Calculated properties

| Crystal | Space group | Method | Result | expt. |
|---|---|---|---|---|
| CeSbOSe2 | P21/m | HSE06 | computed band gap 0.00 eV | CeSbOSe2 (P4/nmm): band gap = 0.6 eV (powder, diffuse reflectance) |
| TlCu(SO4)(OH) | P21/m | r2SCAN+rVV10 | C11 73.9 GPa; C12 32.2 GPa; C13 34.4 GPa; C22 98.9 GPa; C23 27.7 GPa; C33 61.6 GPa | - |